DFT results

DFT (PBE) predicts that V2RuNiSi2 (R3m) (remark: doubtful: the gap is so narrow that the bands may be crossed or inverted) has a calculated band gap of 0.1 eV.
DFT-LDA gives NbV4C3 (P6_3/mmc, no. 194) (under an applied pressure of 5 GPa) a density of states within about 0.4 eV of the Fermi level of 0.615 states/eV per atom.
DFT (PBEsol) predicts that Pb3HfTi2O9 (P4mm, no. 99) (remark: doubtful: it relaxed to a cell whose proportions differ from the given one's by over 8%) has an electron effective mass of 0.79 m_e.
DFT (PBE) predicts that Sc3NiC4 (Immm, no. 71) has a density of states within about 0.2 eV of the Fermi level of 0.291 states/eV per atom.
As measured, Ti0.5Hf0.5O2 (orthorhombic, Pbcn) has an optical gap of 3.42 eV (nanostructure, nanocrystalline sputtered film, allowed indirect transition, optical transmission). GW (G0W0 from PBEsol) gives ordered Ti0.5Hf0.5O2 (Cmmm, no. 65) (lattice fixed to that of GeHfO4) a calculated band gap of 3.9 eV.
DFT (r2SCAN) predicts that TiCo2Cu (P3m1, no. 156) (remark: doubtful: it includes the strain energy of another functional's geometry) has a formation energy of 0.1 eV/atom.
DFT (PBE) predicts that NbRuB (P-62m, no. 189) has a lattice constant a of 6.304 Å, a lattice constant c of 3.229 Å, a density of 9.181 g/cm³, a mean distance to the nearest neighbour of 2.364 Å, a shortest distance from Ru to its first shell of neighbours of 2.234 Å and a longest distance from Ru to its first shell of neighbours of 2.781 Å.
PW91 predicts that Y2AlN3 (C2/m, no. 12) (remark: doubtful) has an electron effective mass of 0.26 m_e.
DFT (r2SCAN) gives Li2PTaO6 (R3, no. 146) (remark: doubtful: it includes the strain energy of another functional's geometry) a formation energy of -2.5 eV/atom.
As measured, unstrained CdS (F-43m) has a volume of 24.81 Å³/atom (diffraction). DFT (PBE) predicts that cubic CdS (F-43m, no. 216) ((001) in-plane biaxial strain of -1%) has a volume of 26 Å³/atom.
DFT (PBEsol) gives Cs2TlMnCl6 (Fm-3m, no. 225) a volume of 29 Å³/atom.
hybrid DFT (HSE06) gives Pb2ZrTiO6 (I4mm, no. 107) a calculated band gap of 3.6 eV.
vdW-DF-cx gives KPbCl3 (Pm-3m) an electron effective mass of 0.25 m_e.
DFT (r2SCAN) predicts that PtSi (Pm-3m) (on the lattice of CoSi) has a density of states within about 0.2 eV of the Fermi level of 0.200 states/eV per atom and a mean Fermi velocity of 12.48 10⁵ m/s.
DFT (r2SCAN) predicts that AlH3 (R-3c) (-1% uniaxial strain along [0001]) has an electron effective mass of 0.33 m_e.
DFT (PBEsol) gives Sr2CoVO6 (P4/mmm, no. 123) (under an applied pressure of 4 GPa) a density of states within about 0.2 eV of the Fermi level of 0.415 states/eV per atom and a spin polarisation near the Fermi level of -59.96 %.
DFT (r2SCAN) gives ScCu2GaO4 (P-3m1, no. 164) ((0001) in-plane biaxial strain of +3%) a lowest optical phonon at the zone centre (negative if imaginary) of 50.67 cm⁻¹.
DFT (PBEsol) gives SrCdO2 (P4/mmm, no. 123) (lattice fixed to that of CaCdO2) a mean distance to the nearest neighbour of 2.359 Å and a mean distance from the Sr site to its 6 nearest neighbours of 2.363 Å.
When InTe (tetragonal TlSe-type, I4/mcm) is measured, the band gap is 0.4 eV (77 K, scanning tunnelling spectroscopy). MS2 gives InTe (P6_3/mmc, no. 194) a calculated band gap of 0.0 eV.
MACE-MPA-0 (machine-learned potential) predicts that InS (Fm-3m, no. 225) has a shear modulus (Hill average) of 17.56 GPa, a Young's modulus (Hill average) of 47.41 GPa, an elastic constant C11 of 90.92 GPa, an elastic constant C12 of 33.65 GPa and an elastic constant C44 of 12.52 GPa.
DFT (r2SCAN) predicts that SrAl2HfO6 (Imm2, no. 44) has a calculated band gap of 4.5 eV.
DFT (PBEsol) gives ErHfC4 (Pmmm) (+1.5% biaxial strain in the (010) plane) a longest distance from Hf to its first shell of neighbours of 2.394 Å and a strain normal to the (010) plane of -0.838 %.
GFN1-xTB (tight binding) predicts that CSi7 (R3) (-1.5% uniaxial strain along [11-20]) has a calculated band gap of 0.0 eV.
DFT (PBE) gives ordered Si0.5Ge0.5 (Pmma, no. 51) (-1.6% strain applied along the [001] axis) an energy relative to the unstrained cell of 1.824 meV/atom and a uniaxial stress, positive in tension of -1.624 GPa.
DFT (PBE) predicts that cubic Laves phase ZrCr2 has a density of states within about 0.2 eV of the Fermi level of 0.663 states/eV per atom.
DFT (r2SCAN) gives a 2D slab of SnBrI a lowest optical phonon at the zone centre (negative if imaginary) of 51.43 cm⁻¹.
DFT (PBEsol) predicts that RuCuAg (I4mm, no. 107) ((110) in-plane biaxial strain of +1%) has a lattice constant a of 2.617 Å, a lattice constant c of 12.17 Å, a density of 10.86 g/cm³, a mean distance to the nearest neighbour of 2.609 Å, a shortest distance from Ag to its first shell of neighbours of 2.617 Å and a longest distance from Ag to its first shell of neighbours of 2.887 Å.
PW91 predicts that ordered Sc0.5In0.5N (P3m1, no. 156) has an electron effective mass of 0.20 m_e.
MACE-MPA-0 (machine-learned potential) predicts that Au4SnSiSb4 (Amm2, no. 38) (remark: doubtful: it relaxed to a cell whose proportions differ from the given one's by over 8%) has a bulk modulus of 48 GPa.
TPSS gives Co2Cu (P4/mmm, no. 123) a magnetic moment of 1.2 μB/atom.
DFT (r2SCAN) gives V2MnCoSb2 (R3m, no. 160) an elastic constant C33 of 253.6 GPa and an elastic constant C44 of 80.10 GPa.
PBE+D3(BJ) gives ordered In0.25Ga0.75Se (P3m1, no. 156) ((0001) in-plane biaxial strain of -0.5%) an electron effective mass of 0.10 m_e.